crystal & space group & expt. & theory & volume [A^3/atom] \\
\hline
ScHf$_{5}$N$_{5}$ & R3m & - & r2SCAN & 12.6 \\
SO$_{2}$F$_{2}$ (sulfuryl fluoride) & P4$_{1}$2$_{1}$2 & - & r2SCAN+rVV10 & 14.2 \\
HoMgFe$_{2}$Co$_{2}$ & Imm2 & - & r2SCAN+rVV10 & 14.6 \\
Cu$_{3}$TaSe$_{2}$S$_{2}$ & Cmm2 & - & r2SCAN & 21.7 \\
Au$_{3}$Tl$_{2}$Te$_{2}$ & I2$_{1}$3 & - & r2SCAN+rVV10 & 27.7 \\
Ca$_{7}$Pb$_{3}$N$_{2}$ & Cmmm & - & r2SCAN & 24.5 \\
trigonal magnesium arsenide & - & Mg3As2 (Pn-3m): volume 22.70 Å³/atom (diffraction) & r2SCANh & 21.1 \\
Ti$_{2}$VO$_{4}$ & Imma & - & r2SCAN & 11.0 \\
Li2MgGeO4 & Pmn21 & - & r2SCAN & 10.8 \\
Ag$_{2}$CdGeTe$_{4}$ & Pc & - & HSE06 & 32.5 \\
Ti$_{3}$H$_{4}$ & Fd$\bar{3}$m & - & r2SCAN & 8.8 \\
LiTbO2 & Pnma & - & r2SCAN & 12.6 \\
SrZn$_{2}$O$_{3}$ & Cmc2$_{1}$ & - & PBEsol & 14.0 \\
YSc$_{3}$Ni$_{4}$ & R$\bar{3}$m & - & r2SCAN & 16.6 \\
Cu$_{5}$Ge$_{3}$ & P6$_{3}$/mcm & - & r2SCAN+rVV10 & 13.8 \\
spinel CuCr$_{2}$Se$_{4}$ & - & volume 19.72 Å³/atom (293 K, diffraction) & r2SCAN & 19.9 \\
Sr$_{3}$Ga$_{2}$P$_{4}$ & C2/c & - & r2SCAN & 24.9 \\
IrAl$_{5}$ & I4/mcm & - & r2SCAN & 16.6 \\
Y9U5O28 & P-1 & - & HSE06 & 12.4 \\
ZnAlSbTe & Pmn2$_{1}$ & - & HSE06 & 29.2 \\
LaMg2Bi2 & P-3m1 & - & r2SCAN & 30.9 \\
Ru$_{2}$Ir & Cmcm & - & r2SCAN & 13.7 \\
HfTe$_{4}$ & P2$_{1}$/m & - & optB86b-vdW & 32.6 \\
PdTeSe & P3m1 & - & rev-vdW-DF2 & 22.2 \\